* SnGeSe2, sheet: DFT-PBE (remark: doubtful) electron affinity 3.71 eV
* ferroelectric LiNbO3 [R3c], -2% uniaxial strain along [11-20]: DFT-PBEsol calculated smallest direct gap 3.421 eV; vs measured: unstrained LiNbO3 (R3c): smallest direct gap 3.8 eV (single crystal, optical absorption)
* CdZn3S3Se [Pm], +0.5% biaxial strain in the (001) plane: DFT-PBEsol static permittivity 9.5
* Ga2Al2AsP3 [Fmm2]: PET-OMat-S (machine-learned potential) volume 21.5 Å³/atom
* Sr6GaN5 [P63/mcm], +2% biaxial strain in the (0001) plane: SevenNet-l3i5+D3(BJ) (machine-learned potential) volume 21.3 Å³/atom; vs measured: unstrained Sr6GaN5 (P63/mcm): volume 20.85 Å³/atom (173 K, diffraction)
* germanium selenide (GeSe), 2D slab: DFT-HSE06 calculated smallest direct gap 1.266 eV
* Sr2PbSnF8 [P4mm]: PBE+D3(BJ) mean electron mass 0.66 m_e
* Hg2Zn2SeSTe2 [P3m1, No. 156]: PET-OMat-S (machine-learned potential) energy of formation -0.35 eV/atom
* germanium monosulfide (GeS) [R3m, No. 160]: DFT (LDA) shear modulus (Hill average) 43.50 GPa, Young's modulus (Hill average) 105.4 GPa, elastic constant C11 138.8 GPa, elastic constant C12 28.11 GPa, elastic constant C13 40.28 GPa
* WMo3N4 [C2/m, No. 12]: rSCAN density of states within about 0.2 eV of the Fermi level 0.416 states/eV per atom
* CaFeV3O10 [P-1, No. 2]: DFT-r2SCAN net moment 0.00 μB/atom
* hawleyite (cadmium sulfide), external pressure of 4 GPa: DFT-PBE calculated band gap 1.18 eV; vs measured: CdS (zincblende, F-43m) at ambient pressure: band gap 2.4 eV (300 K, direct)